Calculations on SnSi4C5 (P3m1) with HSE yield a theoretical widest band gap in the vicinity of the Fermi level of 1.359 eV and a theoretical occupied-unoccupied gap of 1.359 eV.
With GGA-PBEsol, we obtain for neutral v_{Mg} in MgZnO2 (C2/m) (supercell size: 48 atoms) (remark: doubtful: the moment doesn't fit the electron count, so bands are partly filled on this k-mesh) a theoretical widest band gap in the vicinity of the Fermi level of 2.294 eV and a theoretical occupied-unoccupied gap of 0.000 eV. Experiment gives MgZnO2 (alloy, P63mc) a band gap of 4.5 eV (film).
With r²SCAN, we obtain for Cl_{F} in tetragonal potassium bifluoride (1 of 16 replaced) a theoretical widest band gap in the vicinity of the Fermi level of 6.540 eV and a theoretical occupied-unoccupied gap of 6.540 eV.
With PBE0@PBE, we obtain for α-alumina a theoretical widest band gap in the vicinity of the Fermi level of 8.695 eV and a theoretical occupied-unoccupied gap of 8.695 eV. As measured, it has a band gap of 8.8 eV (α (sapphire)).
Calculations on PbSb2O6-type SrSb2O6 (P-31m) with HSE yield a theoretical widest band gap in the vicinity of the Fermi level of 4.343 eV and a theoretical occupied-unoccupied gap of 4.343 eV. In experiments on SrSb2O6 (P-31m), the band gap is 5.0 eV (powder, optical).
Calculations on neutral v_{Hf} in HZO (P-4m2) (supercell size: 24 atoms) with GGA-PBE yield a theoretical widest band gap in the vicinity of the Fermi level of 3.065 eV and a theoretical occupied-unoccupied gap of 0.201 eV.
With HSE06@PBE, we obtain for a neutral Mg vacancy (site 1 of 2) in Mg2SnSiN4 (I-4) (32-atom cell) (remark: doubtful) a theoretical widest band gap in the vicinity of the Fermi level of 1.694 eV.
Calculations on neutral Cu_{i} in c-silicon (supercell size: 32 atoms) with HSE yield a theoretical widest band gap in the vicinity of the Fermi level of 0.653 eV and a theoretical occupied-unoccupied gap of 0.000 eV. Measurements on undoped Si (diamond cubic, Fd-3m) find a band gap of 1.1 eV.